[r²SCAN] ErIrSn (space group P-62m): shear modulus = 48 GPa, Young's modulus = 129 GPa
[r²SCAN] cubic Li-Al compound LiAl31(221) slab (space group Pm-3m, no. 221): surface energy = 1.04 J/m2
[HSE06] orthorhombic Pb3ZrTi2O9 (lead zirconium titanium oxide) (space group Pmm2, no. 25): net magnetic moment = 0.00 μB/atom
[r²SCAN] orthorhombic ScC (scandium carbide) (space group Pnma, no. 62), (111)-oriented surface: work function = 2.99 eV
[r²SCAN] Ba6Ga7O16 (space group I-43d): shear modulus = 32 GPa, Young's modulus = 86 GPa
[r²SCAN] tetragonal Sc-Nb-Ni-Sn compound ScNbNi2Sn2 (space group I-42d, no. 122): bulk modulus = 131 GPa
[LDA] tetragonal Zr2Ge (zirconium germanide) (space group I4/mcm, no. 140), (101)-oriented surface: work function = 3.66 eV
[r²SCAN] monoclinic ZrSnO4 (zirconium tin oxide) (space group P2/c, no. 13), element: O: mean screening shift of O 1s = 1.60 eV
[r²SCAN] cubic Ti6AlSb (titanium aluminum antimonide) (space group Pm-3, no. 200), (221)-oriented surface: work function = 3.73 eV
[r²SCAN] 3R-WS2: electronic permittivity by r2SCAN = 10.61; vs experimental value: electronic permittivity 6.8 (3R, along c, from reflectance at 0.83 um, at liquid-nitrogen temperature)
[r²SCAN] L21 Pd2MnSb: largest atomic moment = 4.27 μB, magnetisation = 0.78 T, size of the spin polarisation at Fermi level = 9 %, lead of parallel spins over the best other order = 24 meV per magnetic atom; vs experimental value: ordered moment 4.4 μB (for Mn, magnetic and neutron diffraction study), saturation moment per atom 1.1 μB (powder)
[r²SCAN] orthorhombic Ti2TaC3 (titanium tantalum carbide) (space group Pnma, no. 62), dilute limit of Cu doping: heat of solution of Cu = 2.09 eV, heat of solution of Cu at saturation = 2.09 eV, change of volume by one atom of Cu = 8.4 Å³, excess of the heat at saturation over that from the element = 0.00 eV
[r²SCAN] cubic Co2AlSi (cobalt aluminum silicide) (space group Fm-3m, no. 225): formation energy = -0.52 eV/atom
[DD-r²SCANH with spin-orbit coupling] chalcopyrite BeSnAs2: calculated band gap = 1.24 eV
[r²SCAN] hexagonal Sc3SiN2 (space group P6_3/mmc, no. 194): elongation of the equilibrium shape = 2.06, flatness of the equilibrium shape = 1, share of the equilibrium shape on its main form of face = 57 %, mean surface energy of the equilibrium shape = 1.71 J/m², formation energy of a 5 nm particle = -1.441 eV per atom, sphericity of the equilibrium shape = 0.87
[the study of doping limits (r²SCAN+rVV10, against HSE06's band edges)] chalcostibite-type CuSbSe2: n-type doping limit below the conduction-band bottom = 0.48 eV, p-type doping limit above the valence-band top = -0.31 eV